brannerite-type ZnV2O6 (C2/m): calculated and measured properties

Bulk modulus: lab: 129 GPa (monoclinic ambient phase, 300 K, high-pressure synchrotron powder XRD) | calculated: DFT (r2SCAN) 60.7 GPa; r2SCAN+rVV10 103 GPa; r2SCAN+U 62 GPa
Direct gap: lab: 2.6 eV (smallest direct gap, powder, diffuse reflectance) | calculated: DFT-PBEsol 2.22 eV; vdW-DF-cx 2.30 eV; vdW-DF-C09 2.30 eV; mBJ 2.71 eV; DFT-PBE 2.24 eV; GW (G₀W₀@PBEsol) 3.92 eV; hybrid DFT (HSE06) 3.82 eV; HSE12 4.14 eV; r2SCAN0 4.65 eV; DFT (r2SCAN) 2.65 eV; HLE16 2.20 eV; GW (G₀W₀@r2SCAN) 4.07 eV; DFT (LDA) 2.15 eV; WC 2.25 eV